DFT results

rVV10 predicts that Ge2Sb2S2Te3 (R3m) has a mean electron mass of 0.24 m_e.
LDA predicts that Ca2TeCl2 (P-3m1) has an elastic constant C13 of 42.87 GPa, an elastic constant C33 of 64.43 GPa, an elastic constant C44 of 36.07 GPa, a Poisson's ratio (Hill average) of 0.315, a longitudinal speed of sound in a polycrystal of 4.668 km/s and a transverse speed of sound in a polycrystal of 2.426 km/s.
PBEsol predicts that ordered Mg0.75Hg0.25Se (P-43m) ((111) biaxial strain, ε = +1.6%) (remark: without LO-TO splitting) has a top optical phonon of 289 cm-1.
r2SCAN gives BaIrAsO6 (P312) a lowest optical phonon at the zone centre (negative if imaginary) of 87.45 cm⁻¹.
HSE06+D3(BJ) gives ZrSn2S5Se (P3m1) (-1.6% biaxial strain in the (0001) plane) a lowest optical phonon at the zone centre (negative if imaginary) of 26.37 cm⁻¹.
MACE-MPA-0 (machine-learned potential) predicts that Al4NSb3 (I-42m) (+3% uniaxial strain along [110]) has a lowest optical phonon at the zone centre (negative if imaginary) of 65.04 cm⁻¹.
HSE06 predicts that Y2Zr3Zn2 (R3m) (on the lattice of La2Zr3Zn2) (remark: doubtful: the average over energy may be far from the value at the Fermi level itself, and can even change the other way) has a density of states within about 0.2 eV of the Fermi level of 0.471 states/eV per atom.
HSE06 predicts that monoclinic wolframite-type CuWO4 ((010) biaxial strain, ε = +2%) (remark: not the ground state) has a volume of 11.3 Å³/atom. Measurements on unstrained CuWO4 (P-1) find a volume of 11.10 Å³/atom (diffraction).
HSE06 predicts that MgRuCuSi (F-43m) has a theoretical band gap of 0.00 eV.
r2SCAN predicts that YScTi (I4mm) (at the lattice parameters of YScZr) has a resistivity times mean free path, ρλ (in the basal plane) of 11.63 10⁻¹⁶ Ω m² and a resistivity times mean free path, ρλ (along c) of 39.19 10⁻¹⁶ Ω m².
PET-OMat-S (machine-learned potential) predicts that W6IrAl (Pm-3) (remark: without LO-TO splitting) has a top optical phonon of 335 cm-1.
PBEsol predicts that SrSb2Sc2O7 (R32) (remark: doubtful: two programs disagree under PBEsol) has a birefringence (extraordinary less ordinary index) of -0.125.